DFT results

According to rev-vdW-DF2, AlSiS (space group R-3m) (+0.75% biaxial strain in the (0001) plane) has an average volume per atom of 21.8 Å³ per atom.
At the DFT-r2SCAN level, Co4CuAgAl2 (space group Cmmm) shows an average volume per atom of 12.6 Å³ per atom.
According to DFT-HSE06, PbSi₃CGe₃ (space group Pmm2, #25) (+3.6% biaxial strain parallel to (100)) has an average volume per atom of 21.5 Å³ per atom.
At the DFT-PBEsol level, Zn₃Mg₂S₃Te₂ (space group R3m, #160) (under uniaxial strain of +1% in the [1-100] direction) shows an average volume per atom of 24.1 Å³ per atom.
At the SevenNet-0+D3(BJ) (machine-learned potential) level, rhombohedral NbKO₃ (space group R3m, #160) (-2% biaxial strain parallel to (0001)) shows an average volume per atom of 13.0 Å³ per atom. Experiment gives unstrained NbKO3 (P4mm) a volume of 12.98 Å³/atom (diffraction).
According to LDA+SOC, Ta2W (space group I4/mmm) has an average volume per atom of 16.6 Å³ per atom.
According to PET-MAD-S 1.6 (machine-learned potential), SnHfO₄ (space group Cmmm, #65) (P = 6 GPa) has an average volume per atom of 12.0 Å³ per atom.
At the MS1 level, B2 VRu (space group Pm-3m) (+1% biaxial strain in the (110) plane) shows an average volume per atom of 13.5 Å³ per atom. Experiment gives unstrained VRu (Pm-3m) a volume of 13.50 Å³/atom (diffraction).
At the DFT (LDA) level, Na₂KP (space group Fm-3m, #225) shows an average volume per atom of 21.6 Å³ per atom.
At the rVV10 level, PtSeTe (space group P-3m1, #164) (under uniaxial strain of -1.5% in the [1-100] direction) shows an average volume per atom of 23.9 Å³ per atom.
According to r2SCAN+D3(BJ), XeF₂ (space group I4/mmm, #139) (P = 6 GPa) has an average volume per atom of 16.9 Å³ per atom.
At the PBE0+SOC level, BaO₃ (space group Aea2, #41) (P = 5 GPa) shows an average volume per atom of 15.5 Å³ per atom.